DFT results

DFT (r2SCAN) predicts that Sc3Rh4Al [R-3m] has a bulk modulus of 163 GPa.
r2SCAN+rVV10 predicts that the (10-10) surface of wurtzite CdS [P63mc] has an IP of 6.2 eV. When CdS (P63mc) is measured, the ionisation energy is 7.26 eV (photoemission).
DFT (r2SCAN) gives FeTi4W2Si4N13 [P21/m] a modulus of rigidity of 88 GPa and an elastic modulus of 213 GPa.
hybrid DFT (HSE06) gives AlNOF4 [Cmcm] a calculated electronic band gap of 4.5 eV.